DFT results

InN
functional: PW91
bulk modulus: 125 GPa
measured: bulk modulus = 144 GPa (wurtzite, X-ray diffraction)

tetragonal Al5Mo3 [P4/mmm, no. 123]
functional: EAM (force field)
bulk modulus: 68 GPa

PbTaO3 [Pm-3m]
functional: PBE
bulk modulus: 190 GPa

cubic NbN [Fm-3m, no. 225]
functional: r2SCAN
bulk modulus: 321 GPa
measured: bulk modulus = 348 GPa

NaCl-type SnAs
functional: PBEsol
bulk modulus: 74 GPa

tetragonal SnCSi14 [P-42m, no. 111]
functional: GFN1-xTB (tight binding)
bulk modulus: 94 GPa

trigonal ordered In0.5Ga0.5Sb [P3m1, no. 156]
functional: PBEsol
bulk modulus: 46 GPa

beta-HgS [F-43m, no. 216]
functional: optB88-vdW
bulk modulus: 51 GPa
measured: HgS (cinnabar, P3121): bulk modulus = 19.4 GPa (diamond-anvil powder XRD)

orthorhombic Zn2CdMn3 [Cmmm, no. 65]
functional: MACE-MPA-0 (machine-learned potential)
bulk modulus: 89 GPa

rhombohedral AlAuO2 [R-3m, no. 166]
functional: SevenNet-0 (machine-learned potential)
bulk modulus: 178 GPa

monoclinic Ir2Co2GeSi3 [Pm, no. 6]
functional: SevenNet-l3i5 (machine-learned potential)
bulk modulus: 165 GPa

cubic TlFeCo2 [Fm-3m, no. 225]
functional: SevenNet-l3i5 (machine-learned potential)
bulk modulus: 114 GPa

CuAu-I ordered In0.5Ga0.5As
functional: r2SCAN
bulk modulus: 64 GPa

cubic HgF2 [Fm-3m, no. 225]
functional: PBEsol
bulk modulus: 101 GPa
measured: bulk modulus = 94.4 GPa (powder, high-pressure X-ray diffraction)

cubic NiS [Fm-3m, no. 225]
functional: PBEsol
bulk modulus: 158 GPa
measured: NiS (phase not stated): bulk modulus = 156 GPa

rhombohedral BiSbS3 [R3m, no. 160]
functional: LDA
bulk modulus: 48 GPa